Q: What does DFT (LDA) give for a nanosheet of iron(II) iodide (FeI<sub>2</sub>) (P-3m1) (number of layers: 4) (remark: not the ground state)?
A: The total magnetic moment per atom is 1.33 μ_B/atom.

Task: estimate the DFT-PBE result for cubic barium titanate.
Answer: Voigt–Reuss–Hill shear modulus 105.7 GPa, Young's modulus E in the Hill approximation 260.4 GPa, C11 280.4 GPa, C12 103.1 GPa, C44 118.8 GPa and Hill-averaged Poisson ratio 0.232
Measurements on BaTiO3 (Pm-3m) find a Young's modulus of 120 GPa (cubic, ceramic, above Tc), a C11 of 214 GPa (cubic), a C12 of 140 GPa (cubic) and a C44 of 119 GPa (cubic). Measurements on BaTiO3 (P4mm) find a shear modulus of 38 GPa (ceramic, 298 K, about 99% dense, ultrasonic). Measurements on BaTiO3 (tetragonal, P4mm) find a Poisson's ratio of 0.332 (293 K, polycrystal average from single-crystal data).

Q: What does DFT-PBEsol give for a nanosheet of BiSbSeTe<sub>2</sub> (remark: doubtful)?
A: The E<sub>vac</sub> − E<sub>CBM</sub> is 4.94 eV.

Task: estimate the DFT-PBEsol result for a neutral P vacancy (site 2 of 5) in Ga3Al2P5 (Cm) (30-atom cell, from the pure elements).
Answer: E<sub>f</sub> 4.00 eV

Task: estimate the DFT-PBE result for a neutral vacant Ag site (Va<sub>Ag</sub>) (next to 8 Ag, 1 Bi, 1 Ga and 2 In) in BiGaInAg<sub>9</sub> (P3) (calculated in a cell of 36 atoms).
Answer: density of states within about 0.4 eV of the Fermi energy 0.326 states/eV per atom

Q: What does DFT-PBEsol give for ordered Zr<sub>0.5</sub>Ti<sub>0.5</sub>O<sub>2</sub> (C2/m)?
A: The computed band gap E<sub>g</sub> is 2.71 eV.
Experimentally, Zr0.5Ti0.5O2 (alloy, Pbcn) has a band gap of 3.65 eV (diffuse reflectance at room temperature).

Task: estimate the MACE-MPA-0 (machine-learned potential) result for ordered Ta<sub>0.75</sub>Nb<sub>0.25</sub>NO (Cm).
Answer: Voigt–Reuss–Hill shear modulus 63.97 GPa, Young's modulus E in the Hill approximation 173.3 GPa and Hill-averaged Poisson ratio 0.355

Task: estimate the DFT-PBEsol result for a neutral vacant Au site (Va<sub>Au</sub>) (next to 3 Ag, 6 Au and 2 In) in InAgAu<sub>3</sub> (P3m1) (calculated in a cell of 30 atoms).
Answer: mean outward displacement of first-shell atoms from the defect site -0.136 Å and maximum host-atom displacement 0.513 Å

Q: What does r2SCAN+D3(BJ) give for a nanosheet of Bi<sub>2</sub>OS<sub>2</sub> (P4/nmm) (layer number N = 1)?
A: The ionization potential (IP) is 5.13 eV.

Task: estimate the DFT-PBE result for NbSiC<sub>2</sub> (R3m).
Answer: density of states within about 0.4 eV of the Fermi energy 0.403 states/eV per atom

Task: estimate the DFT (r2SCAN) result for C substituting for N (site 1 of 7) in Y2Sc2In3N7 (Imm2) (7.14% C).
Answer: cell parameter a 3.324 Å, b-axis length 4.760 Å, cell parameter along the c axis 23.01 Å, mean dopant-site bond length (CN = 6) 2.362 Å and relative variation of the volume per atom 0.865 %

Q: What does DFT (r2SCAN) give for Pt substituting for Ru in LiBa3Ru2O9 (P63/mmc) (1 in 4) (remark: not the ground state; doubtful: it includes the strain energy of another functional's geometry)?
A: The ΔE<sub>sub</sub> is 2.60 eV.

Task: estimate the PBE+D3(BJ) result for a nanosheet of ordered WSe<sub>1.5</sub>S<sub>0.5</sub> (Cm) (layer number N = 1).
Answer: formation energy per atom -0.54 eV/atom

Q: What does DFT (r2SCAN) give for ZrHf<sub>3</sub>CN<sub>3</sub> (Amm2)?
A: The V/N is 11.9 Å³/atom.

Task: estimate the PBE0@PBE result for the Al<sub>2</sub>InN<sub>3</sub> (11-20) surface (P3m1) (film 9.8 angstroms in thickness).
Answer: ionization potential (IP) 6.39 eV

Task: estimate the PBE+rVV10L result for SnCuO2 (Cm).
Answer: density of states at the Fermi level 0.274 states/eV per atom

Task: estimate the LDA (VWN) result for the (001) surface of Fe4Co (I4/mmm) (21.4 Å film).
Answer: total magnetic moment per atom 2.40 μ_B/atom

Q: What does LDA+U give for Ni substituting for Co in CoF2 (P42/mnm) (1 in 8)?
A: The net magnetic moment of the simulation cell (spin only) is 0.997 μ_B and the highest spin magnetic moment among all atomic sites is 2.764 μ_B.

Task: estimate the DFT-PBEsol result for a neutral N vacancy (site 1 of 3) in Sc4InN5 (R-3m) (30-atom cell, from the pure elements).
Answer: E<sub>f</sub> 1.98 eV

Task: estimate the HSE06@PBE result for a neutral vacant Te site (Va<sub>Te</sub>) (site 1 of 5) in a sheet of ordered GeSb<sub>2</sub>Se<sub>1.5</sub>Te<sub>2.5</sub> (calculated in a cell of 28 atoms).
Answer: computed widest band gap in the vicinity of the Fermi level 0.478 eV and computed HOMO-LUMO energy gap ΔE<sub>HL</sub> 0.478 eV

Q: What does DFT (r2SCAN) give for W substituting for Mo in KMo3S3 (P63/m) (1 in 12) (remark: doubtful: it includes the strain energy of another functional's geometry)?
A: The ΔE<sub>sub</sub> is 0.48 eV.

Q: What does PBE+D3 give for Se incorporated on the Sb sublattice (Se<sub>Sb</sub>) (next to 2 Ga and 2 In) in GaIn<sub>2</sub>Sb<sub>3</sub> (Cm) (1 in every 15 substituted) (remark: doubtful: it includes the strain energy of another functional's geometry)?
A: The ΔE<sub>sub</sub> is -0.46 eV.

Q: What does optB86b-vdW give for a nanosheet of nickel phosphorus triselenide (NiPSe<sub>3</sub>) (remark: not the ground state)?
A: The density of states within about 0.4 eV of the Fermi energy is 0.516 states/eV per atom, the spin polarization P close to the Fermi level is 1.90 % and the highest spin magnetic moment among all atomic sites is 0.898 μ_B.

Task: estimate the DFT-PBE result for the orthorhombic nickel germanide (100) surface (film 13.3 angstroms in thickness).
Answer: surface energy 1.85 J m⁻²